DFT results

rhombohedral PbSeSnTe (R3m), uniaxial strain ∥ [0001]: -3.6%
functional: DFT (LDA)
volume: 28 Å³ per atom

tetragonal Cu2FeGeS4 (I-42m), uniaxial strain ∥ [001]: +0.8%
functional: DFT (PBE)
remark: not the ground state
volume: 19 Å³ per atom
expt.: unstrained Cu2FeGeS4 (I-42m): volume = 18.63 Å³/atom (diffraction)